Crystal	Symmetry	Functional	Volume [Å³ per atom]	experiment
AlB2-type VB2	P6/mmm	r2SCAN	8	volume 7.93 Å³/atom (295 K, diffraction)